DFT results

Crystal  Space group  Case  Theory  Result  experiment
Sr2SnO4  P42/ncm  -0.5% uniaxial strain along [001]  r2SCAN meta-GGA  calculated band gap E_g 3.59 eV  unstrained Sr2SnO4 (Cmce): optical gap 4.6 eV (roughly, at an unstated temperature, by optical absorption)
ScFe₃B₂  P6/mmm, #191  -  WC  magnetization M 0.53 Bohr magnetons per atom  -